Simulation summary

crystal; symmetry; case; method; remark; calculated energy gap [eV]; measured
Sc2InF7; Cmmm, no. 65; -; hybrid DFT (HSE06); -; 4.83; -
Ge3Si2C(100) surface; I-4m2, no. 119; 3.7-Å-thick slab passivated with hydrogen; DFT (r2SCAN); -; 1.18; -
ordered Cd0.2Zn0.8Te(010) surface; Cm, no. 8; 6.5 Å slab; sX-LDA; -; 2.02; -
Ti6CoCu5(001) surface; C2/m, no. 12; 6.3 Å slab; DFT (PBEsol); -; 0.00; -
ScAgGa; P-62m, no. 189; -; DFT (r2SCAN); -; 0.00; -
Ba3CaZn2N2Sb2; Pm, no. 6; -; r²SCANh; -; 1.10; -
LuFe4Ge2(100) surface; P42/mnm, no. 136; 7.0 Å slab; HSE12; -; 0.00; -
HfWN; P3m1; (11-20) surface, 4.7 Å film; hybrid DFT (HSE06); -; 0.00; -
KGeF3; -; (100)-oriented slab, thickness: approx. 14 Å, indexing: ordered cell, substitution: Na for outermost K; DFT (PBEsol); -; 3.36; -
Sc4HfCu5; P4/mmm, no. 123; -; hybrid DFT (HSE06); -; 0.00; -
CaLaPd4Ga2; P-6m2, no. 187; -; TM; -; 0.00; -
La2GeI2; R-3m, no. 166; isolated sheet, thickness of 3 layers; HSE06+D3; -; 0.76; -
LiLuSTe(11-20) surface; P3m1, no. 156; 8.2 Å slab; DFT-LDA; -; 2.15; -
Cs3RbTl2Cl10; Pmm2, no. 25; -; DFT (PBEsol); -; 2.12; -
Lu3Sb3TeO12; P1, no. 1; -; HSE12s; -; 3.38; -
NbMn4P2(100) surface; P42/mnm, no. 136; 16.7 Å slab; DFT (PBEsol); doubtful; 0.00; -
Au3Ag5(100) surface; I-4m2, no. 119; 8.1 Å slab; hybrid DFT (HSE06); -; 0.00; -
Mg3Au2In4; C2/m; -; hybrid DFT (HSE06); -; 0.00; -
V7W6(10-11) surface; R-3m, no. 166; 8.4 Å slab; hybrid DFT (HSE06); -; 0.00; -
PbAt2; R-3m, no. 166; -; TASK; -; 2.85; -
CuAuAg7; P312, no. 149; -; DFT (PBEsol); -; 0.00; -
KCdSbCl6(11-20) surface; P312, no. 149; 6.8 Å slab; N12-SX; -; 4.86; -
Fe5Co3PtNi(110) surface; P4mm, no. 99; 3.8 Å slab; hybrid DFT (HSE06); -; 0.00; -
NbCo2Te3; P21/m; -; rVV10; -; 0.00; -
SrPtIn(001) surface; P213, no. 198; 14.0 Å slab; hybrid DFT (HSE06); -; 0.00; -
At; Cmce; sheet, 3 layers; r²SCAN+D3(BJ); -; 0.82; -
V5Ge; Cmmm; (100) surface, 6.2 Å film; DFT (r2SCAN); -; 0.00; -
HfZrMo; -; (100)-oriented slab, ca. 8 Å thick; hybrid DFT (HSE06); -; 0.00; -
La3Zn2Ga; Cmmm; (100) surface, 5.2 Å film; r²SCAN+D3(BJ); -; 0.00; -
TiRh(010) surface; Cmcm, no. 63; 9.3 Å slab; hybrid DFT (HSE06); -; 0.00; bulk TiRh (phase not stated): band gap = 0 eV (a metal, no gap)
Bi5Sb3S12; Pm, no. 6; -; rev-vdW-DF2; -; 1.11; -
AgGaO2; Pna21; (010) surface, 14.2 Å film; EV93; -; 0.74; bulk AgGaO2 (Pna21): band gap = 2.2 eV (powder)